Computed values

Formula & Space group & Case & experiment & Method & Remark & Result \\
\hline
1T-titanium(IV) sulfide & No. 164 & - & formation enthalpy = -407.1 kJ/mol (A (low-temperature solid), 298 K) & rSCAN & doubtful: it includes the strain energy of another functional's geometry & enthalpy of formation -1.52 eV atom⁻¹ \\
ScPd6Te & No. 123 & - & - & optB88-vdW & - & DOS near E_F (about ±0.2 eV) 0.656 states/eV per atom \\
MnPbSb2O8 & Cmmm & on the lattice of MnSnSb2O8 & - & hybrid DFT (HSE06) & - & DOS near E_F (about ±0.4 eV) 0.110 states/eV per atom; spin polarization near the Fermi level 97.77 %; maximum local spin moment 4.340 μB \\
Ba2N (dibarium nitride) & No. 166 & - & band gap = 0 eV (metallic, no gap) & vdW-DF3-opt2 & - & calculated band gap 0.00 eV \\
In2Al4N3Sb3 & No. 8 & - & - & DFT (LDA) & doubtful & DOS near E_F (about ±0.4 eV) 0.144 states/eV per atom \\
La4Ti3O12 & R-3 & -0.8% biaxial strain in the (0001) plane & - & DFT (PBEsol) & - & E_strain 1.826 meV/atom; average in-plane stress (σ_xx + σ_yy)/2 (tensile > 0) -2.783 GPa \\
Sn3Ge5Se8 & Cm & Cm order with 25% unlike pairs & - & r2SCAN+rVV10 & - & enthalpy of formation -0.30 eV atom⁻¹ \\
TaPd2Au & No. 139 & - & - & hybrid DFT (HSE06) & - & minimum optical phonon frequency ω_min at the Γ point (imaginary modes negative) 111.2 cm-1 \\
Ti2BiSb3 & No. 42 & - & - & GAM & - & DOS near E_F (about ±0.2 eV) 0.476 states/eV per atom \\
Mg6MnAs2 & No. 189 & ordering with P-62m symmetry, 42% of pairs unlike & - & mBEEF & not the ground state & DOS near E_F (about ±0.4 eV) 0.360 states/eV per atom; spin polarization near the Fermi level -13.71 %; maximum local spin moment 3.920 μB \\
wurtzite magnesium telluride & - & - & volume = 33.00 Å³/atom (diffraction) & PET-OMat-S (machine-learned potential) & - & V/N 34.5 A^3/atom \\
In5BiTe9 & No. 8 & - & - & HSE06+D3(BJ) & - & calculated lowest direct band-gap energy E_dir 0.907 eV \\
In3Ga2P5 & No. 166 & - & - & DFT (PBEsol) & - & DOS near E_F (about ±0.2 eV) 0.479 states/eV per atom \\
RuCu5Pd3 & No. 44 & - & - & DFT (PBEsol) & - & D_calc 10.63 g/cc; mean nearest-neighbour (NN) spacing 2.586 angstrom; lattice parameter a 3.597 angstrom; cell parameter along the b axis 8.038 angstrom; unit-cell parameter c 7.972 angstrom; average nearest-neighbor distance at the 12-coordinate Ru site 2.632 angstrom \\
BiTaO4 (bismuth tantalate) & No. 13 & - & - & hybrid DFT (HSE06) & - & effective mass of electrons 1.48 mₑ \\
Cu4Fe3Ni & No. 115 & - & - & optB88-vdW & - & magnetic moment 1.02 μB/atom \\
IrSn4 & Ccce & -3.6% biaxial strain in the (010) plane & - & DFT (PBEsol) & doubtful & DOS near E_F (about ±0.2 eV) 0.289 states/eV per atom \\
Fe2Cr3O8 & No. 160 & - & - & LAK & - & DOS near E_F (about ±0.4 eV) 0.380 states/eV per atom; spin polarization near the Fermi level 99.73 %; maximum local spin moment 3.954 μB \\
UPd4Al & No. 216 & - & - & HISS & - & V/N 17.4 A^3/atom \\
PtAu4Cu3 & No. 47 & - & - & DFT (PBEsol) & - & DOS near E_F (about ±0.2 eV) 0.330 states/eV per atom; G_VRH 42.76 GPa; polycrystalline Young's modulus (Hill) 119.0 GPa; polycrystalline Poisson's ratio ν (Hill average) 0.392; polycrystalline longitudinal elastic wave velocity v_l 3.814 km/s; polycrystalline transverse sound velocity 1.609 km/s \\
BaMgCo5P2 & No. 123 & - & - & optPBE-vdW & - & calculated band gap 0.00 eV \\
ZrICl & No. 2 & - & - & SOGGA11-X & doubtful: it includes the strain energy of another functional's geometry & relative energy vs. C2/m ordering 23.57 meV/atom \\
half-Heusler TiNiGe & F-43m & +2.4% uniaxial strain along [111] & - & DFT (r2SCAN) & - & V/N 15.0 A^3/atom \\
In3Ga2As3Sb2 & No. 119 & uniaxially strained by -1.6% along [100] & - & DFT (PBEsol) & - & E_strain 1.742 meV/atom; applied uniaxial stress (σ > 0 for tension) -1.223 GPa \\
Be2Pb5S5Se2 & No. 8 & - & - & SevenNet-l3i5 (machine-learned potential) & - & V/N 28.1 A^3/atom \\
Ti6RhPd & No. 200 & with the lattice vectors of V6RhPd & - & rev-vdW-DF2 & - & calculated band gap 0.00 eV \\
BeHg3TeSe3 & No. 8 & - & - & rMS-RPBEl & doubtful: it includes the strain energy of another functional's geometry & enthalpy of formation -0.22 eV atom⁻¹ \\
Rh7Ag & No. 225 & - & - & DFT (PBEsol) & - & V/N 13.9 A^3/atom \\
RhNiSi3Ge & No. 11 & - & - & PET-OMat-S (machine-learned potential) & - & enthalpy of formation -0.36 eV atom⁻¹ \\
Ba4Cu4TeSSe4 & No. 2 & - & - & DFT (PBEsol) & doubtful & harmonic average of the effective mass of holes over crystal directions 0.477 mₑ \\
V2WFe & Fm-3m & - & - & BLYP & - & polycrystalline Poisson's ratio ν (Hill average) 0.311; polycrystalline longitudinal elastic wave velocity v_l 5.724 km/s; polycrystalline transverse sound velocity 2.995 km/s; Debye characteristic temperature from elastic data 416.6 K \\
BaAg2SiO3Se & No. 35 & - & - & DFT (r2SCAN) & - & V/N 17.9 A^3/atom \\